LuAg2NiO4 (C2/m) | SevenNet-0 (machine-learned potential) | cell volume per atom: 14.1 Å3/atom
InTaO4 (Cmmm), -1% biaxial strain in the (100) plane | PBE | cell volume per atom: 12.6 Å3/atom [measured: unstrained InTaO4 (P2/c): volume 11.98 Å³/atom (diffraction)]
Mg3ZnO4 (R-3m, no. 166) | PET-OMat-S+D3(BJ) (machine-learned potential) | cell volume per atom: 9.5 Å3/atom
Hf3Si3N8 (Pm) | PBEsol | cell volume per atom: 13.1 Å3/atom
LiZr4N4Cl4 (R-3m, no. 166), +1.5% biaxial strain in the (0001) plane | PBE+D3(BJ) | cell volume per atom: 16.8 Å3/atom
ferroelectric LiTaO3 (R3c, no. 161), -1.5% uniaxial strain along [11-20] | PBE | cell volume per atom: 10.7 Å3/atom [measured: unstrained LiTaO3 (R3c): volume 10.56 Å³/atom (diffraction)]
InGaZnO4 (R3m, no. 160), -1% uniaxial strain along [11-20] | MACE-MPA-0 (machine-learned potential) | cell volume per atom: 12.2 Å3/atom
AuInSn2 (P4mm, no. 99), +0.5% biaxial strain in the (001) plane | PET-OMAD-S (machine-learned potential) | cell volume per atom: 23.3 Å3/atom